{"formula": "rhombohedral lanthanum aluminum oxide", "sg": "#167", "case": "uniaxial strain ∥ [1-100]: -1.2%", "xc": "PBEsol", "remark": "doubtful: the cells may differ in a second way, such as a distortion that only some of them made, so their differences needn't come from the stated change", "κ_L perpendicular to c at 300 K [W m-1 K-1]": 9.287, "lattice thermal conductivity κ_L along c at 300 K [W m-1 K-1]": 8.789, "observed": "unstrained LaAlO3 (R-3c): thermal conductivity 11.5 W/(m K) (295 K, dc heated bar)"}
{"formula": "Cd2SeS", "sg": "#115", "case": "(1,1) superlattice", "xc": "PBEsol", "κ_L perpendicular to c at 300 K [W m-1 K-1]": 9.852, "lattice thermal conductivity κ_L along c at 300 K [W m-1 K-1]": 9.501}
{"formula": "HgCd3Te4", "sg": "#121", "xc": "r²SCAN", "remark": "doubtful", "κ_L perpendicular to c at 300 K [W m-1 K-1]": 1.722}
{"formula": "cadmium carbodiimide", "sg": "#166", "xc": "PBEsol", "remark": "doubtful: two programs disagree under PBEsol", "κ_L perpendicular to c at 300 K [W m-1 K-1]": 5.587}
{"formula": "antifluorite dilithium oxide", "case": "uniaxial strain ∥ [111]: +4.5%", "xc": "PBEsol", "remark": "doubtful", "κ_L perpendicular to c at 300 K [W m-1 K-1]": 16.21}
{"formula": "Cd2HgZn2S5", "sg": "#160", "xc": "r²SCAN", "remark": "doubtful", "κ_L perpendicular to c at 300 K [W m-1 K-1]": 2.853, "lattice thermal conductivity κ_L along c at 300 K [W m-1 K-1]": 0.873, "lattice thermal conductivity (κ_xx + κ_yy + κ_zz)/3 at 300 K with one isotope per element [W m-1 K-1]": 2.241}
{"formula": "B3N2As", "sg": "#119", "case": "uniaxial strain ∥ [110]: +2.25%", "xc": "PBEsol", "remark": "doubtful: two programs disagree under PBEsol", "κ_L perpendicular to c at 300 K [W m-1 K-1]": 108.2}
{"formula": "3R-silver indium oxide", "xc": "PBEsol", "remark": "doubtful", "κ_L perpendicular to c at 300 K [W m-1 K-1]": 14.85, "lattice thermal conductivity κ_L along c at 300 K [W m-1 K-1]": 21.59}